Task: estimate the HSE06 result for ordered In0.6Al0.4As (R3m) (+3% [0001] uniaxial strain).
Answer: calculated direct band gap 0.747 eV, strain energy 8.104 meV per atom and axial stress under uniaxial loading (tensile positive) 3.306 GPa

Q: What does r²SCAN give for MgHg2Te3 (Imm2) (at 4 GPa)?
A: The calculated direct band gap is 0.854 eV.

Q: What does HISS give for stannite Cu2HgSnSe4 (I-42m)?
A: The calculated direct band gap is 0.665 eV.
Experiment gives it a band gap of 0.17 eV (stannite, 300 K, direct).

Task: estimate the r²SCAN result for Sc2HfZrN2O4 (C2).
Answer: calculated direct band gap 3.051 eV

Q: What does B3PW91 give for BaSrTe2 (P4/mmm) (at 2 GPa)?
A: The calculated direct band gap is 2.676 eV.

Task: estimate the DD-RSH-CAM result for CaSn2Se3 (Immm) (shear strain of +0.75% between the [001] and [010] directions).
Answer: calculated direct band gap 0.876 eV

Q: What does HSE06 give for MgCdSn2P2As2 (P1) (-1.5% [100] uniaxial strain)?
A: The calculated direct band gap is 1.252 eV, the strain energy is 0.938 meV per atom and the axial stress under uniaxial loading (tensile positive) is -0.740 GPa.

Q: What does mBEEF give for Ba3Lu4O9 (R3)?
A: The calculated direct band gap is 4.340 eV.
In experiments on it, the band gap is 5.64 eV (powder, diffuse reflectance).